{"compound": "In2SeS", "space_group": "R3m", "system": "nanosheet, thickness of 2 layers", "method": "PBE+D3(BJ)", "mean distance to the closest neighbouring atom [Å]": 2.593, "vertical distance between the top and bottom atoms [Å]": 13.46, "average layer spacing d_avg [Å]": 8.189}
{"compound": "Ga3AlO6", "space_group": "R3", "system": "Hg at the Ga position (Hg_Ga) (site 1 of 3), 1 in every 12 substituted", "method": "hybrid DFT (HSE06)", "calculated widest gap in the density of states around EF [eV]": 3.454, "calculated energy gap between occupied and unoccupied states [eV]": 0.000, "net μ_spin per cell [μ_B]": 1, "maximum local spin moment [μ_B]": 0.183, "experimental value": "Al0.5Ga1.5O3 (alloy, monoclinic beta, C2/m): band gap 5.15 eV (film, XPS energy loss onset)"}
{"compound": "Cu2TlTe2", "space_group": "I4/mmm", "system": "(100) slab, 7.8 Å slab", "method": "DFT (PBEsol)", "electronic DOS in a window of about ±0.2 eV centered on the Fermi energy [states/eV per atom]": 0.515}
{"compound": "YGaO3", "space_group": "R32", "method": "revPBE", "ΔHf [eV/atom]": -2.4}
{"compound": "wolframite indium tantalate", "system": "(010) slab, 11.6 Å slab", "method": "hybrid DFT (HSE06)", "ionization potential (IP) [eV]": 8.1}
{"compound": "NaMnP", "space_group": "P4/nmm", "system": "(100) surface, 9.3 Å film", "method": "DFT (PBEsol)", "γ_surf [J/m2]": 1.2}
{"compound": "SiC (silicon carbide)", "space_group": "P3m1", "method": "DFT (PBEsol)", "calculated widest gap in the density of states around EF [eV]": 1.625, "calculated energy gap between occupied and unoccupied states [eV]": 1.625, "experimental value": "SiC (hexagonal, c = 1.5117 nm, P63mc): band gap 2.86 eV (300 K)"}
{"compound": "β-SnF2", "space_group": "P212121", "system": "(001) surface, 16.3 Å film", "method": "DFT (PBEsol)", "γ_surf [J/m2]": 0.2}